Calculations on CrSn4O11 [P-1] with r2SCAN+rVV10 yield a mean atomic volume of 13 A^3/atom.

With r²SCAN, we obtain for Be4ZrN4 [Pnma] a mean atomic volume of 9 A^3/atom.

Calculations on ordered WTe1.75Se0.25 [P6_3mc] with r2SCAN+rVV10 yield a mean atomic volume of 25 A^3/atom.

Calculations on Li on Zn's site in CuZn10Ga3Al4V6N24 [P1] with the study of a defect (r2SCAN, against HSE06's band edges, with one trapped carrier's self-interaction removed) yield a defect formation energy E_f (EF at midgap, most favorable chemical potentials) of 0.36 eV.

With r²SCAN, we obtain for the (110) face of Ir2B [P2_1/m] a surface energy σ of 2.3 J/m2.

With derived from HSE06, and from the study of doping limits (r2SCAN, against HSE06's band edges), we obtain for AgMg6ScS8 [Fm-3m] a width of the Fermi-level window between the doping limits of 0.13 eV.

Calculations on YbSiO3 [C2/c] with r²SCAN yield a K0 of 91 GPa.

With r2SCAN+rVV10, we obtain for strontium metaborate [Pbcn] a crystallographic density Dx of 3.41 g/cm³, an energy above the convex hull of competing phases of 26 meV per atom and a cohesive energy (E_coh) of 6.66 eV per atom.

Calculations on Zr2MoRe2Os [Cmcm] with r²SCAN yield an E_f of -0.4 eV per atom.

With r2SCAN+rVV10, we obtain for Rb7Ga(BF4)Br7 [R3m] a crystallographic density Dx of 3.43 g/cm³, an energy above the convex hull of competing phases of 49 meV per atom and a cohesive energy (E_coh) of 3.65 eV per atom.

With r²SCAN, we obtain for monoclinic silver telluride a K0 of 57 GPa. As measured, it has a bulk modulus of 66.48 GPa (monoclinic beta-Ag2Te, powder, 300 K, high-pressure XRD).

Calculations on Nb3GaSi5 [C2] with r²SCAN yield a mean energy for a set of vacant lattice sites of 2.81 eV.

With derived from r2SCAN, and from the RPA on the lowest face (on RPBE's orbitals, with r2SCAN's relaxation), we obtain for AlSiO3 [P-31m] a RPA-based ideal brittle fracture toughness KG of 0.87 MPa √m.

With r²SCAN, we obtain for the (10-1) face of KCu15InGa8Al7Te32 [P1] (remark: may be polar) a surface energy σ of 0.3 J/m2.

With r²SCAN, we obtain for Er2Pt9Ga3 [C2/c] a modulus of rigidity of 47 GPa and an E-modulus of 130 GPa.

With r²SCAN, we obtain for Th5N4H8 [P-1] a modulus of rigidity of 58 GPa and an E-modulus of 149 GPa.